Simulation summary

compound	space group	system	method	remark	result	experiment
PbO	-	free-standing 2D crystal, +1% biaxial strain in its plane	DFT (LDA)	-	EA 2.4 eV	-
Se	C2/m, monoclinic	-	DFT-PBE	doubtful: the k-mesh, or the interpolation on it, may be too coarse	near-Fermi-level density of states (DOS, window half-width ≈ 0.2 eV) 0.137 states/eV per atom	-
KTaO3	Pm-3m	-4.5% uniaxial strain along [111], other dimensions held	DFT-PBE	-	average electronic part of the relative permittivity 5.423; directionally averaged long-wavelength refractive index 2.329; ne − no -0.037	unstrained KTaO3 (Pm-3m): electronic permittivity 4.3 (single crystal, infrared reflectivity); unstrained KTaO3 (cubic perovskite, Pm-3m): refractive index 2.24 (single crystal, paraelectric phase)
Ge2N2O	Cmc21	-	DFT-PBE	-	V/N 14 Å³ per atom	volume 13.68 Å³/atom (diffraction)
InGaCdO4	R3m	-	PET-OMAD-S+D3(BJ) (machine-learned potential)	-	V/N 13 Å³ per atom	-
CsKGe2Cl6	P4/mmm, tetragonal	on the lattice of CsRbGe2Cl6	DFT-PBEsol	-	hole conductivity effective mass (directional harmonic mean) 0.059 mₑ	-
Zn2AgAl	F-43m	-	PET-MAD-S 1.6 (machine-learned potential)	-	lowest optical phonon frequency at Γ (imaginary shown as negative) 92.56 cm⁻¹	-
InTe	-	sheet	DFT-PBE	-	in-plane ⟨Y2D⟩ 39.83 N/m	-
W7Ru	P-4m2	-	DFT-PBE	-	V/N 16 Å³ per atom	-
A15 V3As	Pm-3n, cubic	+0.5% biaxial strain in the (110) plane	PET-OMat-S (machine-learned potential)	-	E_strain 0.587 meV/atom; mean in-plane stress (negative in compression) 1.475 GPa	-
Pb2SnO4	P42/mbc, tetragonal	-	HSE06@PBE	-	calculated energy gap 3.1 eV	-
NiVO3	Cmcm, orthorhombic	-	DFT-r2SCAN	-	calculated energy gap 0.5 eV	-